Simulation summary

## Sb2Se3 (P31m)
optB86b-vdW results
average volume per atom: 32.6 A^3/atom
observed: Sb2Se3 (Pnma): volume 26.92 Å³/atom (diffraction)

## Be7Mg5As8 (Pm)
r2SCAN+rVV10 results
average volume per atom: 16.4 A^3/atom

## W3Mo3Co4Be2C2 (F-43m)
r²SCAN results
average volume per atom: 11.7 A^3/atom

## VCdCaO3Te (P2_1)
r²SCAN results
average volume per atom: 17.8 A^3/atom

## Fe8Ti3O18 (P3)
r2SCAN+U results
average volume per atom: 10.5 A^3/atom

## Sn2InAu2Si3 (P-3m1)
r²SCAN results
average volume per atom: 22.6 A^3/atom

## BeAl2Sn2N4 (P3m1)
r2SCAN+rVV10 results
average volume per atom: 13.2 A^3/atom

## tricopper diborate (Cu3(BO3)2) (P2_1/c)
r2SCAN+U results
average volume per atom: 9.4 A^3/atom
observed: Cu3(BO3)2 (P-1): volume 10.25 Å³/atom (diffraction)